Computed values

Task: estimate the r2SCAN meta-GGA result for MnFeTi2O6 in R3 (at 3 GPa).
Answer: max. atomic spin moment m<sub>s</sub> 3.966 Bohr magnetons

Q: What does DFT (PBE) give for Cu2SeSO8 in Amm2 (-3% biaxial strain parallel to (001), zero out-of-plane strain)?
A: The max. atomic spin moment m<sub>s</sub> is 0.788 Bohr magnetons.

Task: estimate the PBE+U result for TlNb<sub>2</sub>VO<sub>8</sub> in C2/c.
Answer: max. atomic spin moment m<sub>s</sub> 1.850 Bohr magnetons

Task: estimate the DFT (PBE) result for Lu<sub>4</sub>Co<sub>7</sub>Sn<sub>6</sub> in Im-3m.
Answer: max. atomic spin moment m<sub>s</sub> 0.000 Bohr magnetons

Q: What does DFT (PBE) give for CrFeP in Pnma?
A: The max. atomic spin moment m<sub>s</sub> is 2.050 Bohr magnetons.

Task: estimate the DFT-LDA result for LiSrTiH<sub>6</sub> in F-43m.
Answer: max. atomic spin moment m<sub>s</sub> 0.718 Bohr magnetons

Task: estimate the DFT-LDA result for Mn<sub>3</sub>IrAl<sub>3</sub>Sn in P-6m2 (under biaxial strain of -2.4% in the (0001) plane, other dimensions fixed).
Answer: max. atomic spin moment m<sub>s</sub> 1.655 Bohr magnetons

Task: estimate the TPSS result for BaNi<sub>2</sub>PAs in P4mm (collinear AFM, moments changing sign from one (100) plane to the next).
Answer: max. atomic spin moment m<sub>s</sub> 0.000 Bohr magnetons

Q: What does PBEsol+U give for a 2D form of NiV<sub>2</sub>O<sub>6</sub> (in-plane strain: +0.5%, biaxial)?
A: The max. atomic spin moment m<sub>s</sub> is 1.644 Bohr magnetons.

Q: What does r2SCAN meta-GGA give for ilmenite (TiFeO<sub>3</sub>)?
A: The max. atomic spin moment m<sub>s</sub> is 3.680 Bohr magnetons.
As measured, it has an ordered moment of 4 μB (for Fe, approximate, neutron diffraction).

Q: What does HSEsol give for Mn<sub>2</sub>SeTe in R3m (ferromagnetic)?
A: The max. atomic spin moment m<sub>s</sub> is 4.446 Bohr magnetons.

Q: What does r2SCAN meta-GGA give for LaFeO<sub>3</sub> in R3m?
A: The max. atomic spin moment m<sub>s</sub> is 3.918 Bohr magnetons.
Experiment gives LaFeO3 (orthorhombic perovskite, Pnma) an ordered moment of 4.6 μB (for Fe).

Q: What does DFT (PBE) give for VMn4Al8 in I4/mmm?
A: The max. atomic spin moment m<sub>s</sub> is 1.560 Bohr magnetons.

Task: estimate the DFT-LDA result for MnI<sub>2</sub> in C2/m.
Answer: max. atomic spin moment m<sub>s</sub> 4.448 Bohr magnetons
As measured, MnI2 (trigonal, P-3m1) has an ordered moment of 4.6 μB (for Mn, 1.3 K).

Q: What does DFT-LDA give for MnO in I-4m2?
A: The max. atomic spin moment m<sub>s</sub> is 3.307 Bohr magnetons.
Experiment gives MnO (Fm-3m) an ordered moment of 4.58 μB (for Mn).

Q: What does HSE06 hybrid DFT give for Zr3Mo2CrN6 in P3m1 (remark: not the ground state)?
A: The max. atomic spin moment m<sub>s</sub> is 2.325 Bohr magnetons.